Crystal, Symmetry, Case, Functional, Remark, Result, experiment
ordered Mg0.5Cd0.5Cr2Se4, F-43m, -, MACE-MPA-0 (machine-learned potential), -, polycrystalline shear wave velocity 2.048 km/s; θ_D from elastic constants 242.0 K, -
TiGeSi, Fdd2, "(010) surface, 8.6 Å film", rev-vdW-DF2, -, density of states N(E) averaged over approximately E_F ± 0.2 eV 0.890 states/eV per atom, -
ordered MgS0.5Se0.5, R3m, "(11-20) slab, 6.2-Å-thick slab", r2SCAN, -, CBM depth below vacuum 2.90 eV, -
orthorhombic dinickel germanide, -, "(001) slab, 14.5-Å-thick slab", PBE, -, surface formation energy 1.55 J/m², -
ordered In0.5Ga0.5P0.75As0.25, Pm, -, PBEsol, -, average volume per atom 23.3 Å³/atom, -
RhCo, C2/m, "(001) surface, 3.9 Å film", SevenNet-0 (machine-learned potential), -, surface formation energy 1.81 J/m², -
P2-sodium cobalt oxide, -, "lead dopant on a sodium site, 12.5% Pb-doped", PBE, doubtful, net spin magnetisation per cell 0.395 μ_B; largest atomic spin magnetic moment 0.072 μ_B, -
ordered GeS0.5Se0.25Te0.25, Cm, "(010) slab, 9.9-Å-thick slab", HSE06@PBE, -, calculated band gap 1.11 eV, -
NiPtSi2, Pmn21, "(100) slab, 5.3-Å-thick slab", PET-OMat-S (machine-learned potential), -, surface formation energy 1.47 J/m², -
B2NbSc, Pmn21, -, LDA, -, calculated band gap 0.00 eV, -
S5SeSn3, R3, "freestanding sheet, 2L", PBE, doubtful, CBM depth below vacuum 5.34 eV, -
lithium nitride hydride (Li4NH), I41/a, "(110) slab, 3.4-Å-thick slab", PBE+D2, -, CBM depth below vacuum 1.46 eV, -
B1 silicon carbide, -, -, GFN1-xTB (tight binding), -, average volume per atom 9.2 Å³/atom, SiC (R3m): volume 10.33 Å³/atom (diffraction)
Ag2CuSn, Pmn21, "(100) slab, 4.6-Å-thick slab", PBEsol, -, surface formation energy 0.85 J/m², -
BaAg2SnS4, I222, "(001) surface, 12.5 Å film", PBEsol+D3(BJ), -, ionization potential 5.00 eV, -
Fe3Ga, -, "(111) slab, thickness ≈ 8 Å, Ni substituted for the outermost Fe", r2SCAN+rVV10, -, density of states N(E) averaged over approximately E_F ± 0.2 eV 0.487 states/eV per atom; electron spin polarization in an energy window around E_F -26.24 %; largest atomic spin magnetic moment 2.808 μ_B, -